Computed values

Calculations on intermetallic Pr2Co14Al3 (0001) in R-3m with DFT-r2SCAN yield a specific surface energy of 1.79 J m⁻².

With DFT-HSE06, we obtain for the gold thorium nitride AuThN in P4/nmm a computed energy band gap of 0.00 eV.

With DFT-r2SCAN, we obtain for intermetallic Sm3Hg5Cd in P63/mcm (remark: 4f moments left out) a magnetic moment per atom of 0.00 Bohr magnetons per atom.

Calculations on intermetallic La8Ir24ZnGa15 in Cmm2 with DFT-r2SCAN yield an E_f of -0.74 eV/atom.

With r2SCAN+rVV10, we obtain for Sc3Te2Se in C2/m an E_f of -1.48 eV/atom.

With a learned potential, on slabs that it relaxed and DFT didn't, we obtain for Sr4In2N in I41/amd a weighted surface energy ⟨γ⟩ from the Wulff construction (slabs optimised with an ML potential, not with DFT) of 0.71 J m⁻², a percentage area of the dominant form in the equilibrium habit, from slabs optimised with a machine-learned interatomic potential and not DFT of 28 %, a Wulff shape flatness (MLIP-relaxed slabs, no DFT relaxation) of 1, a Wulff shape elongation (MLIP-relaxed slabs, no DFT relaxation) of 1.12 and a sphericity of the equilibrium crystal shape from slabs relaxed with a machine-learning potential rather than DFT of 0.95.

With r2SCAN+rVV10, we obtain for the potassium thorium oxide K4ThO4 in P-421c an E_f of -2.19 eV/atom.

With r2SCAN+rVV10, we obtain for L12 SnPd3 (221) a specific surface energy of 1.76 J m⁻².

Calculations on intermetallic Ti2MoHg in P4/mmm with DFT-r2SCAN yield a mass density of 9.54 g/cm3, a decomposition energy (negative if stable) of -49 meV atom⁻¹, a cohesive energy of 4.05 eV/atom and a density of states at the Fermi energy of 0.77 per eV per atom.

Calculations on Ga2SeS in P-3m1 with an optimally tuned hybrid (PBE-based, with a spin-orbit correction) yield a min. direct gap minus E_g (optimally tuned hybrid DFT) of 0.10 eV.

Calculations on clinopyroxene magnesium metagermanate in C2/c with r2SCAN+rVV10 yield a mass density of 4.47 g/cm3, a decomposition energy (negative if stable) of 3 meV atom⁻¹ and a cohesive energy of 5.29 eV/atom. Measurements on MgGeO3 (ilmenite, R-3) find a density of 4.97 g/cm³.

Calculations on a neutral missing O atom (VO) in bismuth dioxide (BiO2) in C2/c with r2SCAN with the RPA's correction yield a RPA-corrected oxygen vacancy formation energy of 1.09 eV.

With DFT-HSE06, we obtain for MnGeBr4 in C2/m a computed smallest direct band-gap energy E_g,dir of 3.82 eV.

Calculations on intermetallic Zr3Ni2Zn9 in Immm with DFT-r2SCAN yield a B_0 of 122 GPa.

Calculations on Ruddlesden–Popper Zr2Ba3O7 with r2SCAN (on a learned potential's structures, which DFT didn't relax again where its forces were small, with any size correction from that potential's own relaxations) yield an interstitial H migration barrier along the lowest-energy path of 0.571 eV.

With DFT-r2SCAN, we obtain for an interstitial B atom (B_i) in intermetallic TiW3 in Fm-3m an E_b of one added B atom of -0.78 eV, a relaxation volume Ω_rel of an interstitial boron atom of 9.4 Å³ and a net spin moment change of the simulation cell after inserting one boron atom of 0.00 Bohr magnetons.

With DFT-HSE06, we obtain for erbium selenite (Er2(SeO3)3) in P-1 (remark: 4f levels left out) a computed smallest direct band-gap energy E_g,dir of 5.34 eV and a computed E_gap with SO coupling of 5.27 eV.

With r2SCAN+rVV10, we obtain for NiCrTe4 in P2/m an atomic volume of 24.6 A^3/atom.

With DFT-r2SCAN, we obtain for Ta2HfGeC2 (10-10) in P63/mmc a specific surface energy of 1.96 J m⁻².

With an optimally tuned hybrid with spin-orbit coupling, we obtain for the lutetium indium oxide LuInO3 in P63cm a computed energy band gap of 4.06 eV.

With DFT-r2SCAN, we obtain for intermetallic Co2VAl in Fm-3m a mass density of 6.95 g/cm3, a decomposition energy (negative if stable) of -81 meV atom⁻¹, a cohesive energy of 4.87 eV/atom and a density of states at the Fermi energy of 0.28 per eV per atom.

Calculations on the copper magnesium oxide Cu2MgO4 in I41/amd with r2SCAN+U+rVV10 yield an atomic volume of 11.0 A^3/atom.

Calculations on perovskite FeMn2SbO6 with r2SCAN+U yield an atomic volume of 10.8 A^3/atom.

With DFT-HSE06, we obtain for YBiO3 in R3c a computed energy band gap of 4.25 eV. Experiment gives YBiO3 (defective fluorite-type cubic, Fm-3m) a smallest direct gap of 3.6 eV (film, spectroscopic ellipsometry and optical transmission).